Calculated properties

G0W0@HSE06 gives KIn(TeO3)2 (Pnma) (on the r2SCAN structure) a calculated minimum direct band gap of 5.34 eV. In experiments on Na2Te (Fm-3m), the volume is 32.60 Å³/atom (diffraction). B3LYP predicts that antifluorite sodium telluride has a volume per atom of 33 A^3/atom.